(100)-oriented ordered Zr$_{0.5}$Ti$_{0.5}$O$_2$ surface (No. 31), film 3.9 angstroms in thickness; DFT (r2SCAN); computed band gap 4.70 eV; vs experiment: bulk Zr0.5Ti0.5O2 (alloy, Pbcn): band gap 3.65 eV (diffuse reflectance at room temperature)
(010)-oriented CoNiSi$_2$ surface (No. 26), film 5.7 angstroms in thickness; DFT (r2SCAN); computed band gap 0.00 eV
PtS$_2$ (No. 164), 2D sheet, 4 monolayers; rVV10; computed band gap 0.43 eV; vs experiment: PtS2 (P-3m1): optical gap 1.6 eV (nanostructure, 1 layer)
Ta$_3$MoGe$_4$Si$_4$ (No. 107); DFT-PBE; computed band gap 0.00 eV
(11$\bar{2}$0)-oriented BiRuO$_3$ surface (No. 161), film 8.7 angstroms in thickness; RPBE; computed band gap 0.00 eV
Tl$_3$Ga$_3$Se$_5$Te (No. 8); HSE06@PBE; computed band gap 0.68 eV
(110)-oriented SiO$_2$ surface (No. 20), film 13.0 angstroms in thickness; PBE0@PBE; computed band gap 4.53 eV; vs experiment: bulk SiO2 (quartz, P3121): band gap 9.0 eV (approximate)
Ga$_2$AlPAs$_2$ (No. 44); DFT (LDA); computed band gap 1.17 eV
(10$\bar{1}$0)-oriented Al$_6$C$_3$SeS$_2$ surface (No. 157), film 15.5 angstroms in thickness; HSEsol; computed band gap 2.25 eV
TiAl, thin film exposing the (110) face, thickness ≈ 10 Å, indexed as {100} in the underlying cubic cell, Ge substituted for the outermost Al; WC; computed band gap 0.00 eV
ordered InTe$_{0.5}$S$_{0.5}$, 2D sheet; hybrid DFT (HSE06); computed band gap 2.25 eV
InVSe4 (Pmn21); DFT (LDA); computed band gap 0.00 eV
portlandite CaH$_2$O$_2$; HSE06@PBE; computed band gap 6.01 eV
6H-CdI2 (P-3m1), sheet, 4 layers; r²SCAN+rVV10; computed band gap 2.58 eV; vs experiment: bulk CdI2 (phase not stated): band gap 3.48 eV
(11$\bar{2}$0)-oriented ordered Ga$_{0.5}$Al$_{1.5}$O$_3$ surface (No. 148), film 7.3 angstroms in thickness; PBE0@PBE; computed band gap 5.57 eV; vs experiment: Ga0.5Al1.5O3 (alloy, R-3c): band gap 7.88 eV (film, XPS energy-loss onset)
Rb$_2$Sn$_2$O$_3$ (No. 166); HSEsol; computed band gap 1.83 eV